Calculations on ScVH2 (Pmmm, orthorhombic) with PBEsol yield an electronic DOS in a window of about ±0.2 eV centered on the Fermi energy of 0.559 states/eV per atom.

With PBE, we obtain for AlVC2 (P3m1, trigonal) (+2% (0001) biaxial strain, out-of-plane dimension fixed) an electronic DOS in a window of about ±0.2 eV centered on the Fermi energy of 0.231 states/eV per atom and an avg. in-plane stress (+ = tension) of 9.189 GPa.

Calculations on CoCuNiSn (F-43m, cubic) with r2SCAN+rVV10 yield an electronic DOS in a window of about ±0.2 eV centered on the Fermi energy of 0.645 states/eV per atom, a mean Fermi velocity ⟨vF⟩ of 4.711 10⁵ m/s, a spin polarisation near the Fermi level of -43.62 % and a maximum local spin moment of 1.584 μ_B.

With LDA (VWN), we obtain for hcp Al (P63/mmc) an electronic DOS in a window of about ±0.2 eV centered on the Fermi energy of 0.418 states/eV per atom and a mean Fermi velocity ⟨vF⟩ of 14.74 10⁵ m/s.

With r2SCAN, we obtain for L12 Pt3Fe (Pm-3m) (remark: not the ground state) an electronic DOS in a window of about ±0.2 eV centered on the Fermi energy of 0.770 states/eV per atom, a mean Fermi velocity ⟨vF⟩ of 4.012 10⁵ m/s, a spin polarisation near the Fermi level of -21.28 % and a maximum local spin moment of 3.520 μ_B. In experiments on Pt3Fe (Pm-3m), the ordered moment is 3.3 μB (for Fe).

With PW91, we obtain for HfTiGe2 (Cmmm, orthorhombic) (ε_biax = +0.75% in the (100) plane) an electronic DOS in a window of about ±0.2 eV centered on the Fermi energy of 0.451 states/eV per atom.

Calculations on Ir4InAlB4 (C2/m, monoclinic) with PBE yield an electronic DOS in a window of about ±0.2 eV centered on the Fermi energy of 0.163 states/eV per atom.

Calculations on Heusler TiAlRu2 (Fm-3m) with PBE yield an electronic DOS in a window of about ±0.2 eV centered on the Fermi energy of 0.906 states/eV per atom, a mean Fermi velocity ⟨vF⟩ of 3.283 10⁵ m/s, a Hill-averaged shear modulus GH of 92.99 GPa, an isotropic Young's modulus in the Voigt–Reuss–Hill (VRH) scheme of 243.1 GPa, a second-order elastic constant C11 of 330.2 GPa and a second-order elastic constant C12 of 150.1 GPa.

Calculations on LuTiSO6 (P312) with revPBE yield an electronic DOS in a window of about ±0.2 eV centered on the Fermi energy of 0.487 states/eV per atom.

With vdW-DF-cx, we obtain for MoVC2 (Pmma, orthorhombic) (ε_biax = +1.5% in the (010) plane) an electronic DOS in a window of about ±0.2 eV centered on the Fermi energy of 0.615 states/eV per atom.

Calculations on a two-dimensional crystal of ferrous bromide with LDA yield an electronic DOS in a window of about ±0.2 eV centered on the Fermi energy of 0.863 states/eV per atom, a spin polarisation near the Fermi level of -99.99 % and a maximum local spin moment of 3.477 μ_B.

With LDA, we obtain for ZrTi (Pm-3m, cubic) (at the lattice parameters of ZrRh) an electronic DOS in a window of about ±0.2 eV centered on the Fermi energy of 1.722 states/eV per atom and a mean Fermi velocity ⟨vF⟩ of 3.671 10⁵ m/s.

Calculations on NaSrTa2O6 (Cmmm) (+1% biaxial strain in the (001) plane) with PBEsol yield an electronic DOS in a window of about ±0.2 eV centered on the Fermi energy of 0.165 states/eV per atom, a ΔE vs. the undeformed cell of 2.276 meV/atom and an avg. in-plane stress (+ = tension) of 2.579 GPa.

With r2SCAN+SOC, we obtain for Hf3B2 (P63/mmc) an electronic DOS in a window of about ±0.2 eV centered on the Fermi energy of 0.589 states/eV per atom.

With WC, we obtain for RuCoPtSi6 (Imm2, orthorhombic) (+1% (100) biaxial strain, out-of-plane dimension fixed) an electronic DOS in a window of about ±0.2 eV centered on the Fermi energy of 0.386 states/eV per atom.

Calculations on PdNi7 (P2/m, monoclinic) (ε_biax = -1.5% in the (001) plane) with LDA yield an electronic DOS in a window of about ±0.2 eV centered on the Fermi energy of 1.668 states/eV per atom, a spin polarisation near the Fermi level of -77.46 % and a maximum local spin moment of 0.652 μ_B.

With PBEsol, we obtain for MoCrB8 (C2/m, monoclinic) (+1.6% axial strain along [010] at fixed cross-section) an electronic DOS in a window of about ±0.2 eV centered on the Fermi energy of 0.112 states/eV per atom, a ΔE vs. the undeformed cell of 2.842 meV/atom and an applied uniaxial stress (σ > 0 for tension) of 7.572 GPa.

Calculations on LaBi2TiO6 (P3m1, trigonal) with PBE yield an electronic DOS in a window of about ±0.2 eV centered on the Fermi energy of 0.371 states/eV per atom, a spin polarisation near the Fermi level of 85.18 % and a maximum local spin moment of 0.785 μ_B.

Calculations on Sc3AuN (Pm-3m, cubic) with PBEsol yield an electronic DOS in a window of about ±0.2 eV centered on the Fermi energy of 1.315 states/eV per atom.

Calculations on hcp scandium (+2.25% (10-10) biaxial strain, out-of-plane dimension fixed) with rVV10 yield an electronic DOS in a window of about ±0.2 eV centered on the Fermi energy of 2.161 states/eV per atom and a mean Fermi velocity ⟨vF⟩ of 2.148 10⁵ m/s.

With r2SCAN, we obtain for SrNbO3 (Pm-3m, cubic) (at 20 GPa) an electronic DOS in a window of about ±0.2 eV centered on the Fermi energy of 0.211 states/eV per atom.

Calculations on Y2AlSi2 (Immm, orthorhombic) (+4.5% axial strain along [010] at fixed cross-section) with PBEsol yield an electronic DOS in a window of about ±0.2 eV centered on the Fermi energy of 0.495 states/eV per atom, a ΔE vs. the undeformed cell of 13.56 meV/atom and an applied uniaxial stress (σ > 0 for tension) of 5.163 GPa.

Calculations on hexagonal tantalum diboride with r2SCAN yield an electronic DOS in a window of about ±0.2 eV centered on the Fermi energy of 0.323 states/eV per atom, a mean Fermi velocity ⟨vF⟩ of 9.093 10⁵ m/s, a Hill-averaged shear modulus GH of 208.3 GPa, an isotropic Young's modulus in the Voigt–Reuss–Hill (VRH) scheme of 512.5 GPa, a second-order elastic constant C11 of 624.2 GPa and a second-order elastic constant C12 of 151.9 GPa. Experimentally, it has a shear modulus of 228 GPa (powder) and a Young's modulus of 551 GPa (powder).

With RPBE, we obtain for Hf2V2CN3 (C2/m, monoclinic) an electronic DOS in a window of about ±0.2 eV centered on the Fermi energy of 0.517 states/eV per atom.

Calculations on KYCuO3 (Imm2, orthorhombic) with PBE yield an electronic DOS in a window of about ±0.2 eV centered on the Fermi energy of 0.167 states/eV per atom.

Calculations on CuSnO2 (P4mm) with LDA (VWN) (remark: doubtful) yield an electronic DOS in a window of about ±0.2 eV centered on the Fermi energy of 0.387 states/eV per atom.

With PBEsol, we obtain for MnFe2PtGe2 (P3m1, trigonal) (at the lattice parameters of MnFe2NiGe2) an electronic DOS in a window of about ±0.2 eV centered on the Fermi energy of 0.485 states/eV per atom, a spin polarisation near the Fermi level of 69.67 % and a maximum local spin moment of 2.846 μ_B.

Calculations on IrSn2 (Fm-3m, cubic) (at 3 GPa) with PBEsol yield an electronic DOS in a window of about ±0.2 eV centered on the Fermi energy of 0.408 states/eV per atom and a mean Fermi velocity ⟨vF⟩ of 7.900 10⁵ m/s.

With PBEsol, we obtain for hafnium monosilicide (Cmmm, orthorhombic) an electronic DOS in a window of about ±0.2 eV centered on the Fermi energy of 0.405 states/eV per atom and a mean Fermi velocity ⟨vF⟩ of 5.278 10⁵ m/s.

Calculations on TaPtSi (F-43m, cubic) with PBEsol yield an electronic DOS in a window of about ±0.2 eV centered on the Fermi energy of 1.163 states/eV per atom and a mean Fermi velocity ⟨vF⟩ of 2.674 10⁵ m/s.

With PBE+SOC, we obtain for δ-WN (P-6m2) (-1.2% biaxial strain in the (0001) plane) an electronic DOS in a window of about ±0.2 eV centered on the Fermi energy of 0.540 states/eV per atom and a mean Fermi velocity ⟨vF⟩ of 6.532 10⁵ m/s.

With LDA+U, we obtain for double perovskite barium ferromolybdate ([111] axis strained uniaxially by -0.75%) an electronic DOS in a window of about ±0.2 eV centered on the Fermi energy of 0.174 states/eV per atom, a spin polarisation near the Fermi level of -98.58 % and a maximum local spin moment of 3.964 μ_B. Measurements on Ba2FeMoO6 (Fm-3m) find an ordered moment of 4.1 μB (for Fe, give or take 0.1, at 10 K, by neutron diffraction, on a powder).